DFT results

crystal; symmetry; case; functional; remark; result; lab value
Mg3Y2CuAu; C2; Amm2 order; HSE06; -; computed band gap 0.00 eV; -
ZrPt4Au4; I4/mmm; +0.75% shear strain between [100] and [001]; r²SCAN; -; "near-Fermi-level density of states (DOS, window half-width ≈ 0.2 eV) 0.246 states/eV per atom; energy difference ΔE with respect to the unstrained lattice 0.185 meV atom⁻¹; shearing stress 0.484 GPa"; -
Ca2CdO3; P-3m1; -; PBEsol; -; ΔH_f -2.42 eV atom⁻¹; -
WCl6 (tungsten hexachloride); R-3; at 3 GPa; vdW-DF-C09; -; computed band gap 1.18 eV; -
antiperovskite Ba3SnO; -; +3.6% biaxial strain in the (110) plane; rSCAN; -; cell volume per atom 34.4 A^3/atom; unstrained Ba3SnO (Pm-3m): volume 32.34 Å³/atom (diffraction)
ThCr2Si2-type BaRu2As2; -; -; PBEsol; -; cell volume per atom 20.7 A^3/atom; -
C15H15N3O2; P-1; at 1 GPa; HSE06+D3(BJ); -; electron effective mass 2.95 m_e; -
EuIr4Rh4Co4; I4/mmm; -; PBE+U; -; "unit cell dimension a 8.798 Å; cell parameter along the c axis 5.148 Å"; -
Rb2BaSiSe4; I-42m; -; MACE-MPA-0 (machine-learned potential); -; ΔH_f -1.13 eV atom⁻¹; -
C3H6N8; P-1; +2% biaxial strain in the (001) plane; HISS; -; computed E_g^dir 5.973 eV; -
Sc5Si4; C2/m; -; r²SCAN; -; ΔH_f -0.81 eV atom⁻¹; -
BaTaIrO6; P312; -; r²SCAN; -; total magnetic moment per atom 0.22 Bohr magnetons per atom; -
Nb2SiSTe; P3m1; -; HSE06+D3(BJ); -; near-Fermi-level density of states (DOS, window half-width ≈ 0.2 eV) 0.235 states/eV per atom; -
Mg3Zr2TaZn3Sn3; P-1; P-1 order with 67% unlike pairs; r2SCAN+rVV10; -; near-Fermi-level density of states (DOS, window half-width ≈ 0.4 eV) 0.416 states/eV per atom; -
C6H8O5; P2/c; -; r2SCAN+rVV10; -; computed band gap 3.23 eV; -
FeSbTe; P21/c; +0.75% uniaxial strain along [100]; r²SCAN; doubtful; electron effective mass 2.74 m_e; -
Sc3InAl2N6; Amm2; +2.4% uniaxial strain along [010]; r²SCAN; -; "energy difference ΔE with respect to the unstrained lattice 4.832 meV atom⁻¹; stress along the uniaxial loading direction (positive for tension) 5.994 GPa"; -
Zn2Cd2S2SeTe; C2; -; GAM; -; "E_onset (α = 10 μm⁻¹) 2.490 eV; reflectivity at 589 nm 23.84 %; real refractive index (589 nm) 2.886; imaginary part of the refractive index at 589 nm 0.239; real refractive index (193 nm) 1.888; imaginary part of the refractive index at 193 nm 1.637"; -
SrB2F8; P-3m1; -; LDA; -; cell volume per atom 11.4 A^3/atom; SrB2F8 (Pbca): volume 14.03 Å³/atom (296 K, diffraction)
Sc3GeN; Pm-3m; -; N12; -; "near-Fermi-level density of states (DOS, window half-width ≈ 0.2 eV) 0.569 states/eV per atom; Hill shear modulus 88.31 GPa; VRH Young's modulus 214.7 GPa; elastic stiffness coefficient c11 263.8 GPa; elastic stiffness coefficient c12 56.66 GPa; elastic stiffness coefficient c44 79.39 GPa"; -
C26H18Se2; P-1; at 2 GPa; MGGAC; doubtful; hole effective mass m_h* harmonically averaged over directions 2.863 m_e; -
CuAgSn6; R-3; -; SevenNet-l3i5 (machine-learned potential); -; "Hill shear modulus 5.86 GPa; VRH Young's modulus 16.91 GPa; elastic stiffness coefficient c11 65.66 GPa; elastic stiffness coefficient c12 54.29 GPa; elastic stiffness coefficient c13 44.62 GPa; elastic stiffness coefficient c33 49.81 GPa"; -
K2Li2HfS4; C2/m; +2.25% shear strain between [010] and [001]; PBEsol; -; computed E_g^dir 1.375 eV; -
Ti2Cu3; P4/nmm; +3.6% biaxial strain in the (001) plane; EAM (force field); -; cell volume per atom 14.5 A^3/atom; unstrained Ti2Cu3 (P4/nmm): volume 13.67 Å³/atom (diffraction)
Zr3TiCo4Ge4; Pm; -; MACE-MPA-0 (machine-learned potential); -; cell volume per atom 15.3 A^3/atom; -
Sr2CuGaO3S; P4/nmm; -; r²SCAN; -; cell volume per atom 14.7 A^3/atom; -
PbGe2SSe2; Imm2; -; PBEsol; -; hole effective mass m_h* harmonically averaged over directions 0.203 m_e; -
Mg6MnAs2; P-62m; -0.75% uniaxial strain along [0001]; PBEsol+DMFT; -; "largest screened d-shell local moment in the paramagnetic phase 3.115 Bohr magnetons; largest unscreened (instantaneous) d-shell local moment 3.241 Bohr magnetons"; -
CdInBr3; Pnma; -; LDA; -; cell volume per atom 27.7 A^3/atom; -
HfS2 (hafnium disulfide); P-3m1; on the lattice of HfSe2; rev-vdW-DF2; -; "Hill shear modulus 17.41 GPa; VRH Young's modulus 39.04 GPa; elastic stiffness coefficient c11 111.5 GPa; elastic stiffness coefficient c12 13.03 GPa; elastic stiffness coefficient c13 -1.93 GPa"; -
Ir5Pt; P4/mmm; -; GAM; without LO-TO splitting; maximum zone-center phonon frequency (no LO-TO splitting) 202 1/cm; -
Hf5Ni4Ge; P4/mmm; -; HSE06; doubtful: it includes the strain energy of another functional's geometry; ΔH_f -0.34 eV atom⁻¹; -